Calculations on B2 YIr with revPBE+D3 yield a spin moment per Ir atom of 0.00 Bohr magnetons.
With BLYP, we obtain for rhombohedral Sb2Te3 in R-3m, #166 (remark: it relaxed far from the starting structure; the highest of several in any direction) a νLO(Γ) of 145 cm-1.
With r²SCAN+D4, we obtain for alpha-Cr an elastic modulus C33 of 316 GPa, an elastic modulus C44 of 110 GPa and an elastic modulus C66 of 110 GPa. Measurements on it find a C44 of 100.8 GPa (single crystal, 300 K).
Calculations on chalcostibite CuSbS2 with r²SCAN0 yield a calculated smallest direct gap of 2.42 eV. Experiment gives it a smallest direct gap of 1.6 eV (300 K, optical absorption).
Calculations on witherite (BaCO3) in Pnma with PET-OMat (a learned potential that was trained on PBE), at its own relaxed structure and not DFT's yield a mean atomic volume of 16 Å^3/atom. In experiments on it, the volume is 15.23 Å³/atom (298 K, diffraction).
With optB88-vdW, we obtain for Cu2MnAl Heusler alloy in Fm-3m, #225 a ΔHf of -0.1 eV/atom.
With r²SCAN, we obtain for Ba2ZnWO6 in Fm-3m, #225 an electronic part of the relative permittivity (εel) of 4.53.
With RPA, we obtain for scheelite-type CaMoO4 in I41/a (on the r2SCAN structure) a ΔHf of -2.6 eV/atom. When it is measured, the formation enthalpy is -1546 kJ/mol (tetragonal, 298 K).